Computed values

With PET-MAD-S 1.6 (machine-learned potential), we obtain for InGaSbAs in P3m1 a formation energy of -0.30 eV per atom. Calculations on Sr2SO in P4/mmm, tetragonal with r2SCAN meta-GGA yield a formation energy of -2.49 eV per atom. With DFT-LDA, we obtain for copper chromium disulfide in R3m, rhombohedral (+2% (0001) biaxial strain) a largest spin moment on one atom of 2.796 μB. In the lab, unstrained CuCrS2 (R3m) shows an ordered moment of 2.37 μB (for Cr, by neutron diffraction). Calculations on Sc2InAlO6 (scandium indium aluminum oxide) in R3, rhombohedral with SevenNet-0 (machine-learned potential) yield a bulk modulus of 175 GPa.